First-principles data

[GGA-PBE] PdFe2 (C2/m, no. 12) (remark: not the ground state): net magnetization = 0.00 Bohr magnetons per atom
[GGA-PBEsol] TiN (P63/mmc): volume = 9.3 A^3/atom [measured: TiN (Fm-3m): volume = 9.51 Å³/atom (diffraction)]
[r²SCAN] PbZnSiSe4 (I-4, no. 82): E_f = -0.53 eV/atom
[r²SCAN] YbSi (Cmcm, no. 63): lowest zone-centre optic mode frequency (negative when imaginary) = 84.48 1/cm
[HSE06@PBE] paraelectric LiNbO3 (R-3c, no. 167), under 5 GPa: computed bandgap = 4.54 eV [measured: LiNbO3 (R3c) at ambient pressure: band gap = 4.19 eV (ultraviolet reflectivity)]
[GGA-PBE] ordered Hf0.5Zr0.5ReSi (Amm2, no. 38), uniaxial [100] strain of -0.75%: distance from Zr to its farthest first-shell neighbor = 3.003 Å, average transverse strain = 0.203 %
[SevenNet-0 (machine-learned potential)] Cr5PtNi4 (P4/mmm, no. 123): volume = 11.8 A^3/atom
[Tersoff (force field)] ordered Si0.5Ge0.5 (R-3m, no. 166), uniaxial ε_[11-20] = +2%, ε_⊥ = 0: strain-induced change in total energy = 4.418 meV/atom, uniaxial stress (tension positive) = 3.293 GPa
[GGA-PBEsol] LaFeO3 (P3m1, no. 156) (remark: doubtful): CBM effective mass = 4.33 m₀
[PET-OMat-S (machine-learned potential)] Ti5Nb2N7 (C2/m, no. 12), +2.25% isotropic strain within the (010) plane: volume = 10.3 A^3/atom
[GGA-PBE] Ti2O3 (R-3m, no. 166): volume = 23.5 A^3/atom [measured: Ti2O3 (R-3c): volume = 10.44 Å³/atom (diffraction)]
[GGA-PBE] LaLuAl2O6 (Pmma, no. 51): volume = 10.7 A^3/atom
[LDA] CdF2, 2D sheet: VBM depth below vacuum = 8.84 eV
[GGA-PBEsol] BaSrNiSbO6 (F-43m, no. 216): E_f = -1.96 eV/atom
[SevenNet-l3i5 (machine-learned potential)] ordered LiTa0.5Nb0.5O3 (R-3, no. 148), uniaxial ε_[1-100] = +1.5%, ε_⊥ = 0: strain-induced change in total energy = 1.871 meV/atom, uniaxial stress (tension positive) = 3.588 GPa
[GGA-PBEsol] ordered W0.5Mo0.5S1.5Se0.5, 2D sheet, +0.8% in-plane uniaxial strain perpendicular to the shortest lattice vector (remark: doubtful): VBM depth below vacuum = 5.87 eV
[PBE+D2] zinc blende GaAs (F-43m, no. 216), -2.4% isotropic strain within the (001) plane: lowest zone-centre optic mode frequency (negative when imaginary) = 278.4 1/cm
[GW (G₀W₀@PBE)] Al2PSb (R3m), -1.5% biaxial strain in the (10-10) plane: computed bandgap = 0.99 eV
[LDA] K4AsI (I4/mmm): lowest zone-centre optic mode frequency (negative when imaginary) = -62.45 1/cm
[GGA-PBEsol] CdI2, sheet: average two-dimensional elastic modulus E_2D = 24.37 N/m
[MACE-MPA-0 (machine-learned potential)] Ti4HgPbC2 (P-6m2, no. 187), +1% (11-20) biaxial strain, out-of-plane dimension fixed: strain-induced change in total energy = 3.052 meV/atom, direction-averaged in-plane stress σ_ip (positive for tension) = 3.094 GPa
[GGA-PBE] Cu2SnS3 (Cc), -3% biaxial strain in the (001) plane: volume = 19.8 A^3/atom [measured: unstrained Cu2SnS3 (Cc): volume = 20.11 Å³/atom (diffraction)]
[GGA-PBE] ordered YSc0.5In0.5N2 (Cm, no. 8), uniaxial [100] strain of -0.75%: unit cell dimension a = 11.06 Å, lattice constant b = 3.383 Å, cell length c = 5.850 Å, mass density = 6.046 g/cm³, mean nearest-neighbour (NN) spacing = 2.318 Å, shortest Sc–X distance (X in the first shell) = 2.243 Å
[LDA] ordered In0.75Ga0.25Sb0.25As0.75 (Pmm2, no. 25), +2% isotropic strain within the (001) plane (remark: doubtful: the gap is so narrow that the bands may be crossed or inverted): computed minimum vertical band gap = 0.021 eV
[GGA-PBE] ordered Si0.5Sn0.5 (C2/c, no. 15), +0.5% isotropic strain within the (001) plane: unit cell dimension a = 8.623 Å, lattice constant b = 8.619 Å, cell length c = 7.282 Å, mass density = 4.419 g/cm³, mean nearest-neighbour (NN) spacing = 2.510 Å, shortest Si–X distance (X in the first shell) = 2.388 Å
[r²SCAN] MoTaN2 (Pnnm, no. 58): average DOS within approximately ±0.2 eV of the Fermi level = 0.440 states/eV per atom
[GGA-PBE] SiSbAsO7 (P63, no. 173), +0.8% isotropic strain within the (11-20) plane: CBM effective mass = 0.50 m₀
[GGA-PBEsol] ReMoO6 (P4/mmm), +2.4% biaxial strain in the (001) plane: strain component in the direction normal to (001) = -0.371 %
[LDA] Cs2HgBr4 (P21, no. 4), cell parameters taken from Cs2HgI4: CBM effective mass = 0.48 m₀
[PET-OMat-S (machine-learned potential)] BeSc2P2S (P-6m2, no. 187) (remark: without LO-TO splitting): highest Γ-point phonon frequency = 909 1/cm
[HSE] Ga2AlN3 (P3m1, no. 156), 17% unlike-species pairs, P3m1 ordering: computed minimum vertical band gap = 3.683 eV [measured: Ga2AlN3 (alloy, P63mc): band gap = 4.09 eV (film, photoluminescence peak)]
[WC] Hg2Cd4Se5Te (P3m1, no. 156) (remark: doubtful: it includes the strain energy of another functional's geometry): E_f = -0.42 eV/atom